Calculated properties

## In1 O4 Ta1 in C2/m, +1.5% uniaxial strain along [010], other dimensions held
HSE06 results
theoretical band gap: 5.08 eV

## Fr2BaCl4 in I4/mmm, on the lattice of Fr2PbCl4
r2SCAN results
remark: without LO-TO splitting
highest-frequency Γ mode without LO–TO splitting: 303 cm⁻¹

## Hg1 S3 Te1 Zn3 in R3m, -1.6% uniaxial strain along [1-100]
Stillinger-Weber (force field) results
lowest zone-center optical phonon frequency (negative if imaginary): 39.83 cm⁻¹

## Co1 Fe4 Ga1 in P4/mmm
LDA results
magnetic moment per atom: 1.76 Bohr magnetons per atom

## Ba1 Ca1 Mg2 in P4/mmm
HSE06 results
enthalpy of formation: -0.03 eV atom⁻¹

## Al3 As1 P1 Sb1 in C222_1
PBE0+SOC results
theoretical band gap: 2.38 eV

## Ga1 Hf2 Sb3 in P-4m2
AM05 results
DOS near EF (about ±0.2 eV): 0.387 states/eV per atom

## Nb3AlC in Pm-3m
HSE06 results
DOS near EF (about ±0.2 eV): 1.011 states/eV per atom

## Al3 As1 In1 Sb3 in P3m1
r2SCAN results
ρ_calc: 4.537 g/cc
mean nearest-neighbour distance: 2.620 Å
unit-cell parameter a: 4.333 Å
lattice constant c: 14.31 Å
average distance from the Sb site to its 4 nearest neighbors: 2.700 Å

## Co2Zn2Si in P-3m1, on the lattice of Co2Al2Si
r²SCAN-L results
DOS near EF (about ±0.2 eV): 0.571 states/eV per atom

## In3GaTe2Se2 in R3m, +0.75% shear strain between [1-100] and [11-20]
r²SCAN+D3(BJ) results
strain energy Es: 0.126 meV per atom
shear stress τ: 0.171 GPa

## C1 N3 Nb1 Ti3 in P4mm
r2SCAN results
enthalpy of formation: -1.56 eV atom⁻¹

## MgCd2HgS4 in I-42m, +0.5% biaxial strain in the (001) plane
mBEEF results
theoretical minimum direct band gap: 1.818 eV

## Br6 P1 Rb1 in C2/m, -1.5% biaxial strain in the (001) plane
LDA results
strain energy Es: 0.999 meV per atom
direction-averaged in-plane stress σip (positive for tension): -0.376 GPa

## C2 Ge5 Sn1 in Cmm2
r2SCAN results
enthalpy of formation: 0.58 eV atom⁻¹

## Ca1 Ir2 Nb2 in I4/mmm
HISS results
remark: without LO-TO splitting
highest-frequency Γ mode without LO–TO splitting: 261 cm⁻¹

## Ag1 Nb1 Ta1 in P4/nmm
r2SCAN results
V/N: 17.7 A^3/atom

## Co1 Pd1 Pt2 in P-1
PBEsol+DMFT results
maximum long-time d-shell magnetic moment in the paramagnetic phase: 1.856 μB
highest instantaneous on-site magnetic moment of the d electrons: 1.982 μB

## Hf3ZrH8 in I4/mmm
r2SCAN results
B0: 153 GPa

## Ga1 Mn1 Pt1 Rh1 in F-43m
HSE06 results
lowest zone-center optical phonon frequency (negative if imaginary): 148.8 cm⁻¹

## Nb1 W3 in Immm, at 4 GPa
r²SCAN+SOC results
theoretical band gap: 0.00 eV

## B1 La1 Rh2 Zn2 in P4/mmm
HSE06 results
theoretical band gap: 0.00 eV

## Sc5Co4Fe in P4/mmm
PBEsol results
B0: 130 GPa

## C3 Zn2 in C2/m
HSE06 results
V/N: 11.8 A^3/atom

## Be1 Cd4 Se2 Te3 in Imm2
r²SCAN0 results
theoretical band gap: 2.42 eV

## Al2 Ca1 Ga4 in I4/mmm
PBEsol results
remark: without LO-TO splitting
highest-frequency Γ mode without LO–TO splitting: 450 cm⁻¹

## Ag1 Ca1 P1 in P6_3/mmc
PBEsol results
V/N: 20.2 A^3/atom
experiment: Ag1 Ca1 P1 (P-62m): volume 19.93 Å³/atom (diffraction)

## HgSn2ZnSe4 in C2/m
PBEsol results
lowest zone-center optical phonon frequency (negative if imaginary): 43.93 cm⁻¹

## C1 Mg1 Ni1 Rh2 in P4/mmm
MACE-MPA-0 (machine-learned potential) results
modulus of rigidity (Hill average): 71.21 GPa
E_VRH: 187.5 GPa
single-crystal elastic constant C11: 306.6 GPa
single-crystal elastic constant C12: 120.0 GPa
single-crystal elastic constant C13: 100.9 GPa
single-crystal elastic constant C33: 279.3 GPa

## Lu2 O6 Sc1 Sn3 in C2/m
LDA results
DOS near EF (about ±0.4 eV): 0.128 states/eV per atom

## C1 Zr2 in P-3m1, on the lattice of Ta2C
PBEsol results
resistivity ρ at 300 K: 21.4 μΩ-cm

## C6 Hf1 Si2 Ti3 in P3m1
PBEsol results
enthalpy of formation: -0.10 eV atom⁻¹